Ge₂Mg₄N₈SiSn [P1] was studied in PBE, where its lattice parameter along the a axis equals 5.233 Å, its cell parameter along the b axis equals 5.590 Å, its c equals 6.709 Å, its D_calc equals 4.242 g/cm3 and its average nearest-neighbor distance ⟨dNN⟩ equals 1.904 Å.
Within r2SCAN, GeO₆Si₂ [C222] is found to have a lattice parameter along the a axis of 5.119 Å, a cell parameter along the b axis of 9.025 Å, a c of 5.658 Å, a D_calc of 2.856 g/cm3 and an average nearest-neighbor distance ⟨dNN⟩ of 1.623 Å.
Within PBE, RbFe2S3 [Cmcm] (+1.6% uniaxial strain along [100]) is found to have a lattice parameter along the a axis of 9.324 Å, a cell parameter along the b axis of 11.48 Å, a c of 5.169 Å, a D_calc of 3.523 g/cm3, an average nearest-neighbor distance ⟨dNN⟩ of 2.364 Å and a shortest bond length from S to its first coordination sphere of 2.134 Å. Measurements on RbFe2S3 (Cmcm) find a = 9.22, b = 11.243, c = 5.445 Å (diffraction, on the paper's own axes).
ReSSe [P6₃mc] was studied in PBE+D3(BJ), where its lattice parameter along the a axis equals 3.131 Å, its c equals 12.63 Å, its D_calc equals 9.207 g/cm3 and its average nearest-neighbor distance ⟨dNN⟩ equals 2.437 Å.
S₄SnV [C2/m] was studied in PBE+D3(BJ), where its lattice parameter along the a axis equals 12.49 Å, its cell parameter along the b axis equals 3.449 Å, its c equals 6.264 Å, its D_calc equals 4.226 g/cm3, its average nearest-neighbor distance ⟨dNN⟩ equals 2.407 Å and its conventional unit cell angle β equals 119.8 °.
AlMn₄O₇Sc [P6₃/mmc] was studied in PBE+U, where its lattice parameter along the a axis equals 3.357 Å and its c equals 33.88 Å.
Within PBE+D3(BJ), β-gallium monosulfide is found to have a lattice parameter along the a axis of 3.606 Å, a c of 15.46 Å, a D_calc of 3.884 g/cm3, an average nearest-neighbor distance ⟨dNN⟩ of 2.355 Å, a shortest bond length from Ga to its first coordination sphere of 2.355 Å and a maximum first-shell bond length around gallium of 2.455 Å. In experiments on GaS (P63/mmc), a = 3.59, c = 15.44 Å (α, hexagonal) and the density is 3.86 g/cm³ (hexagonal (lamellar)).
BiO₆ScSn₂ [Imm2] (at 2 GPa) was studied in PBE, where its lattice parameter along the a axis equals 5.941 Å, its cell parameter along the b axis equals 8.243 Å, its c equals 6.116 Å, its D_calc equals 6.513 g/cm3, its average nearest-neighbor distance ⟨dNN⟩ equals 2.084 Å and its shortest bond length from O to its first coordination sphere equals 1.969 Å.
NbS₃TeW [Pm] (-1% biaxial strain in the (001) plane) was studied in PBE+D3(BJ), where its lattice parameter along the a axis equals 5.682 Å, its cell parameter along the b axis equals 3.272 Å, its c equals 12.36 Å, its D_calc equals 7.233 g/cm3, its average nearest-neighbor distance ⟨dNN⟩ equals 2.470 Å and its shortest bond length from Nb to its first coordination sphere equals 2.413 Å.
BiSbSe2Te [C2/m] (-1% uniaxial strain along [001]) was studied in PBE+D3(BJ), where its lattice parameter along the a axis equals 19.45 Å, its cell parameter along the b axis equals 4.179 Å, its c equals 7.162 Å, its D_calc equals 7.089 g/cm3, its average nearest-neighbor distance ⟨dNN⟩ equals 2.883 Å and its shortest bond length from Te to its first coordination sphere equals 3.162 Å.
Al₅As₆Ga [Pmm2] was studied in PBE, where its lattice parameter along the a axis equals 4.057 Å, its cell parameter along the b axis equals 12.18 Å, its c equals 5.728 Å, its D_calc equals 3.838 g/cm3, its average nearest-neighbor distance ⟨dNN⟩ equals 2.482 Å and its shortest bond length from As to its first coordination sphere equals 2.480 Å.
Within r2SCAN, S₂SeZn₃ [I-4m2] (-0.5% biaxial strain in the (001) plane) is found to have a lattice parameter along the a axis of 3.855 Å, a c of 16.54 Å, a D_calc of 4.583 g/cm3, an average nearest-neighbor distance ⟨dNN⟩ of 2.356 Å, a shortest bond length from Zn to its first coordination sphere of 2.342 Å and a maximum first-shell bond length around zinc of 2.427 Å.
orthorhombic MgSiN2 [Pna21] (+2% uniaxial strain along [100]) was studied in PBE, where its lattice parameter along the a axis equals 5.415 Å, its cell parameter along the b axis equals 6.441 Å, its c equals 5.018 Å, its D_calc equals 3.051 g/cm3, its average nearest-neighbor distance ⟨dNN⟩ equals 1.839 Å and its shortest bond length from Mg to its first coordination sphere equals 2.085 Å. Experiment gives MgSiN2 (Pna21) a = 5.271, b = 6.469, c = 4.984 Å (10 K, time-of-flight neutron powder diffraction, on the paper's own axes). Experiment gives unstrained MgSiN2 (Pna21) a density of 3140 kg/m³ (ceramic, 300 K).
Co₂Ir [P-3m1] (+1.6% biaxial strain in the (0001) plane) was studied in PBEsol, where its lattice parameter along the a axis equals 2.651 Å, its c equals 12.00 Å, its D_calc equals 14.10 g/cm3, its average nearest-neighbor distance ⟨dNN⟩ equals 2.463 Å, its shortest bond length from Ir to its first coordination sphere equals 2.555 Å and its maximum first-shell bond length around iridium equals 2.723 Å.
C₂InMgMn₆ [Fm-3m] (no spin) was studied in PBEsol, where its lattice parameter along the a axis equals 7.624 Å, its D_calc equals 7.385 g/cm3 and its average nearest-neighbor distance ⟨dNN⟩ equals 2.064 Å.
Within LDA, monoclinic zirconium(IV) oxide (-1% uniaxial strain along [001]) is found to have a lattice parameter along the a axis of 5.088 Å, a cell parameter along the b axis of 5.208 Å, a c of 5.191 Å, a D_calc of 6.027 g/cm3, an average nearest-neighbor distance ⟨dNN⟩ of 2.072 Å and a shortest bond length from Zr to its first coordination sphere of 2.042 Å. Measurements on ZrO2 (P21/c) find a = 5.151, b = 5.212, c = 5.317 Å (high-resolution neutron powder diffraction, on the paper's own axes). Measurements on unstrained ZrO2 (α, monoclinic, P21/c) find a density of 5.68 g/cm³ (293 K).
GeO₈SiSn₂ [R3m] was studied in r2SCAN, where its lattice parameter along the a axis equals 5.826 Å, its c equals 28.63 Å, its D_calc equals 2.759 g/cm3 and its average nearest-neighbor distance ⟨dNN⟩ equals 1.704 Å.
Within r²SCAN+D3(BJ), dimercury sulfate (Hg₂SO₄) [P2/c] (-2% biaxial strain in the (001) plane) is found to have a lattice parameter along the a axis of 6.210 Å, a cell parameter along the b axis of 4.306 Å, a c of 8.596 Å, a D_calc of 7.199 g/cm3, an average nearest-neighbor distance ⟨dNN⟩ of 1.681 Å and a shortest bond length from O to its first coordination sphere of 1.455 Å. In experiments on Hg2SO4 (P2/c), a = 6.277, b = 4.429, c = 8.36 Å (single crystal, 295 K, single-crystal X-ray diffraction, on the paper's own axes).
SeTaTe₃W [P3m1] was studied in rev-vdW-DF2, where its lattice parameter along the a axis equals 3.540 Å, its c equals 13.77 Å, its D_calc equals 9.183 g/cm3 and its average nearest-neighbor distance ⟨dNN⟩ equals 2.711 Å.
Within rev-vdW-DF2, 2H-tungsten(IV) selenide is found to have a lattice parameter along the a axis of 3.302 Å, a c of 13.11 Å, a D_calc of 9.172 g/cm3 and an average nearest-neighbor distance ⟨dNN⟩ of 2.544 Å. When it is measured, a = 3.3 Å and the density is 9.2 g/cm³.
Within PBEsol, cuprite (red copper oxide) is found to have a lattice parameter along the a axis of 4.232 Å, a D_calc of 6.270 g/cm3, an average nearest-neighbor distance ⟨dNN⟩ of 1.833 Å, a shortest bond length from Cu to its first coordination sphere of 1.833 Å and a maximum first-shell bond length around copper of 1.833 Å. When it is measured, a = 4.26 Å (cubic) and the density is 6.14 g/cm³ (cuprite, 298 K, specific gravity).
Within PBEsol, hafnium zirconate (HfZrO₄) [P-4m2] (at 4 GPa) is found to have a lattice parameter along the a axis of 3.551 Å, a c of 5.107 Å, a D_calc of 8.606 g/cm3, an average nearest-neighbor distance ⟨dNN⟩ of 2.066 Å, a shortest bond length from O to its first coordination sphere of 2.060 Å and a maximum first-shell bond length around oxygen of 2.072 Å.
hexagonal diamond elemental tin was studied in r2SCAN, where its lattice parameter along the a axis equals 4.630 Å, its c equals 7.624 Å, its D_calc equals 5.569 g/cm3, its average nearest-neighbor distance ⟨dNN⟩ equals 2.840 Å and its d_min(Sn–any atom) equals 2.840 Å. Measurements on Sn (white tin, I41/amd) find a density of 7.28 g/cm³ (293 K).
B₃CoHf₃Ru₂ [Amm2] was studied in PBEsol, where its lattice parameter along the a axis equals 3.191 Å, its cell parameter along the b axis equals 11.07 Å, its c equals 6.267 Å, its D_calc equals 12.44 g/cm3, its average nearest-neighbor distance ⟨dNN⟩ equals 2.341 Å and its shortest bond length from Hf to its first coordination sphere equals 2.479 Å.
Al₂FeNi₂Zn [Pm] (-1% uniaxial strain along [001]) was studied in PBE, where its lattice parameter along the a axis equals 6.340 Å, its cell parameter along the b axis equals 2.966 Å, its c equals 8.014 Å, its D_calc equals 6.766 g/cm3, its average nearest-neighbor distance ⟨dNN⟩ equals 2.470 Å and its shortest bond length from Al to its first coordination sphere equals 2.447 Å.
Within PBE, MgO₂Zn [R-3m] is found to have a lattice parameter along the a axis of 3.042 Å, a c of 14.81 Å, a D_calc of 5.108 g/cm3, an average nearest-neighbor distance ⟨dNN⟩ of 2.135 Å, a shortest bond length from O to its first coordination sphere of 2.122 Å and a maximum first-shell bond length around oxygen of 2.171 Å.
Al₃Ga₂N₇Sc₂ [Cm] (-1.2% biaxial strain in the (001) plane) was studied in PBEsol, where its lattice parameter along the a axis equals 9.270 Å, its cell parameter along the b axis equals 4.250 Å, its c equals 6.750 Å, its D_calc equals 5.159 g/cm3, its average nearest-neighbor distance ⟨dNN⟩ equals 2.018 Å and its shortest bond length from Sc to its first coordination sphere equals 2.125 Å.
Within PBEsol, gadolinium oxytelluride (Gd₂O₂Te) [I4/mmm] is found to have a lattice parameter along the a axis of 3.925 Å, a c of 12.44 Å, a D_calc of 8.215 g/cm3 and an average nearest-neighbor distance ⟨dNN⟩ of 2.490 Å. Measurements on Gd2O2Te (I4/mmm) find a = 3.962, c = 12.532 Å (X-ray diffraction).
Hf5TaN6 [Amm2] (-0.8% biaxial strain in the (001) plane) was studied in PBE, where its lattice parameter along the a axis equals 5.416 Å, its cell parameter along the b axis equals 3.093 Å, its c equals 16.29 Å, its D_calc equals 14.09 g/cm3, its average nearest-neighbor distance ⟨dNN⟩ equals 2.237 Å and its shortest bond length from Hf to its first coordination sphere equals 2.242 Å.
Within PBE, Fe₂LaSi₂ [I4/mmm] is found to have a lattice parameter along the a axis of 4.062 Å, a c of 9.950 Å, a D_calc of 6.206 g/cm3 and an average nearest-neighbor distance ⟨dNN⟩ of 2.474 Å. When it is measured, a = 4.059, c = 10.163 Å (powder X-ray diffraction).
Within r2SCAN, C₅GeSi₅Sn [Cm] (+2% biaxial strain in the (001) plane) is found to have a lattice parameter along the a axis of 17.04 Å, a cell parameter along the b axis of 3.029 Å, a c of 10.16 Å, a D_calc of 3.130 g/cm3, an average nearest-neighbor distance ⟨dNN⟩ of 1.869 Å and a shortest bond length from Si to its first coordination sphere of 1.759 Å.
Ag₂NbO₆Ta [R3] (+1.2% biaxial strain in the (0001) plane) was studied in PBEsol, where its lattice parameter along the a axis equals 5.541 Å, its c equals 13.65 Å, its D_calc equals 8.039 g/cm3, its average nearest-neighbor distance ⟨dNN⟩ equals 2.027 Å, its shortest bond length from Ag to its first coordination sphere equals 2.395 Å and its maximum first-shell bond length around silver equals 2.400 Å.